First-principles data

* LaRu4P12 (Im-3): rev-vdW-DF2 C33 301 GPa, C44 103 GPa, C66 103 GPa
* arcanite (K2SO4): PBE+D3 C33 57.1 GPa, C44 11.7 GPa, C66 19.2 GPa
* cyanospinel K2Cd(CN)4: optB86b-vdW C33 21.5 GPa, C44 2.0 GPa, C66 2.0 GPa
* hcp Mg (P63/mmc): vdW-DF-cx C33 62.1 GPa, C44 17.9 GPa, C66 16.6 GPa; vs experiment: C33 61.7 GPa (hcp, single crystal, 298 K), C44 16.4 GPa (single crystal, 298 K), C66 16.9 GPa (hexagonal, single crystal, 298 K)
* B1 LiCl: PBE+D3 C33 68.4 GPa, C44 27.9 GPa, C66 27.9 GPa; vs experiment: C44 24.9 GPa (rock salt, single crystal)
* fluorite-type SrCl2 (Fm-3m): optB88-vdW C33 74.2 GPa, C44 9.2 GPa, C66 9.2 GPa; vs experiment: C44 9.45 GPa (fluorite, single crystal, 300 K, ultrasonic)
* triclinic CuWO4: revPBE+D3 C33 174 GPa, C44 70.4 GPa, C66 69.0 GPa
* cubic CdF2: vdW-DF2 C33 157 GPa, C44 17.0 GPa, C66 17.0 GPa; vs experiment: C44 21.75 GPa
* rock-salt ZrN (Fm-3m): OFR2 C33 561 GPa, C44 123 GPa, C66 123 GPa; vs experiment: C44 138 GPa (295 K, neutron scattering)
* CaTiSiO5 (C2/c): r2SCAN+rVV10 C33 260 GPa, C44 50.8 GPa, C66 68.5 GPa
* andradite garnet Ca3Fe2Si3O12: r2SCAN0 C33 306 GPa, C44 88.3 GPa, C66 88.3 GPa; vs experiment: C44 85 GPa (andradite, garnet, single crystal, 298 K, 96 mol% andradite)
* PbF2 (Fm-3m): r2SCAN+rVV10 C33 116 GPa, C44 23.4 GPa, C66 23.4 GPa; vs experiment: C44 24.54 GPa (cubic, single crystal, 300 K)
* CeVO4 (I4_1/amd): vdW-DF3-opt2 C33 288 GPa, C44 39.5 GPa, C66 10.7 GPa
* 312 MAX phase Ti3GeC2: revPBE C33 313 GPa, C44 124 GPa, C66 127 GPa
* Bi4Ge3O12 (I-43d): rev-vdW-DF2 C33 118 GPa, C44 40.6 GPa, C66 40.6 GPa; vs experiment: C44 43.6 GPa (single crystal, 298 K)
* rock-salt HfC (Fm-3m): r²SCAN C33 520 GPa, C44 188 GPa, C66 188 GPa; vs experiment: C44 180 GPa
* sillenite-type Bi12SiO20: LDA C33 145 GPa, C44 29.7 GPa, C66 29.7 GPa; vs experiment: C44 24.7 GPa
* ferroelectric LiNbO3: rVV10 C33 226 GPa, C44 59.0 GPa, C66 67.1 GPa; vs experiment: C33 231 GPa (trigonal ferroelectric, point group 3m, single crystal, 298 K, impedance spectroscopy resonance), C44 59.65 GPa (single crystal, 299 K), C66 75 GPa (single crystal, from (c11-c12)/2)
* hexagonal close-packed Zn: revPBE+D3 C33 89.2 GPa, C44 50.6 GPa, C66 75.4 GPa; vs experiment: C33 61 GPa (hcp), C44 38.3 GPa (hcp), C66 67 GPa (hcp, single crystal)
* cubic Laves phase LaAl2: MS2 C33 150 GPa, C44 42.4 GPa, C66 42.4 GPa
* rock-salt LaS (Fm-3m): SCAN C33 202 GPa, C44 24.9 GPa, C66 24.9 GPa
* CeSn3 (Pm-3m): vdW-DF3-opt2 C33 93.1 GPa, C44 45.6 GPa, C66 45.6 GPa
* PrRu4P12 (Im-3): AM05 C33 320 GPa, C44 107 GPa, C66 107 GPa
* face-centered cubic Ni: BLYP C33 237 GPa, C44 98.3 GPa, C66 98.3 GPa; vs experiment: C44 124 GPa (single crystal, resonant frequency in saturating field)
* rock-salt CsF (Fm-3m): r2SCAN0 C33 52.8 GPa, C44 7.4 GPa, C66 7.4 GPa; vs experiment: C44 7.03 GPa (NaCl structure, single crystal, 298 K, adiabatic, ultrasonic)
* Mg10Si3O14(OH)4 (Pnn2): RPBE C33 242 GPa, C44 72.5 GPa, C66 71.3 GPa
* gamma'-MoC (P63/mmc): vdW-DF2 C33 394 GPa, C44 95.6 GPa, C66 149 GPa
* orthorhombic GdAlO3: optB88-vdW C33 367 GPa, C44 136 GPa, C66 150 GPa
* rock-salt RbI: r²SCAN C33 27.6 GPa, C44 3.0 GPa, C66 3.0 GPa; vs experiment: C44 2.78 GPa (NaCl structure, single crystal, 298 K, adiabatic, ultrasonic)
* Zr2InC MAX phase (P63/mmc): BLYP C33 192 GPa, C44 61.4 GPa, C66 84.1 GPa
* rock-salt YS (Fm-3m): PBE+D3 C33 259 GPa, C44 22.8 GPa, C66 22.8 GPa; vs experiment: C44 30 GPa
* α-Ti: AM05 C33 198 GPa, C44 42.5 GPa, C66 48.0 GPa; vs experiment: C33 181 GPa (hcp alpha, single crystal, ultrasonic), C44 46.7 GPa (hcp, single crystal, 298 K), C66 35.2 GPa (hexagonal, single crystal, 298 K)